Computed values

When tetragonal potassium hexachlorostannate is calculated with rSCAN, the theoretical smallest direct gap is 3.178 eV. When InAgCl₄ [C2/m] (+1.5% biaxial strain in the (100) plane) is calculated with LDA (VWN), the theoretical smallest direct gap is 1.589 eV. When a 2D slab of GeSnSe₄ is calculated with HSE06 hybrid DFT, the theoretical smallest direct gap is 0.992 eV. When zinc blende ZnSe (-1.5% biaxial strain in the (110) plane) is calculated with GGA-PBE, the theoretical smallest direct gap is 1.173 eV. In the lab, unstrained ZnSe (zincblende, F-43m) shows a band gap of 2.67 eV. We ran GLLB-SC on Zn₃Cd₂Mg₃S₈ [Cmm2] and found that its theoretical smallest direct gap is 3.929 eV. When AlGa₃N₄ [Cm] (+1% biaxial strain in the (001) plane) is calculated with GLLB-SC, the theoretical smallest direct gap is 3.454 eV. In the lab, AlGa3N4 (alloy, P63mc) shows a band gap of 3.95 eV (film, 106 nm, 300 K, spectroscopic ellipsometry). When Al₃In₂NP₄ [Cm] is calculated with GGA-PBE, the theoretical smallest direct gap is 0.774 eV. We ran HSE06@PBE on KHAs2O6 [P21/c] (+1.2% biaxial strain in the (100) plane) and found that its theoretical smallest direct gap is 4.528 eV. We ran PBE0@PBE on SnGeSi₂O₈ [Pmmm] (+2% biaxial strain in the (001) plane) and found that its theoretical smallest direct gap is 4.222 eV. When CdLa₂S₄ [Fd-3m] (at 1.5 GPa) is calculated with DFT-LDA, the theoretical smallest direct gap is 0.902 eV. As measured, CdLa2S4 (Th3P4 type, I-43d) at ambient pressure has a band gap of 2.6 eV. We ran HSE03 on a 2D slab of GaIn₃S₄ (-0.5% biaxial strain in its plane) and found that its theoretical smallest direct gap is 2.909 eV. We ran GW (G0W0@PBE) on TiZrBa₂O₆ [Fm-3m] (+1% biaxial strain in the (001) plane) and found that its theoretical smallest direct gap is 3.703 eV.